Ca2SnO4 (space group Pbam) by PET-MAD-S 1.6 (machine-learned potential) → cell volume per atom 13.0 Å³ per atom [experiment: volume = 13.02 Å³/atom (diffraction)]
Zn2SSe (space group Pmc21) by GGA-PBE → cell volume per atom 21.9 Å³ per atom
Fe2CoNi (space group Pmmm) by GGA-PBEsol → cell volume per atom 10.8 Å³ per atom
YSe (space group Immm) by GGA-PBEsol → cell volume per atom 23.0 Å³ per atom [experiment: YSe (Fm-3m): volume = 23.19 Å³/atom (diffraction)]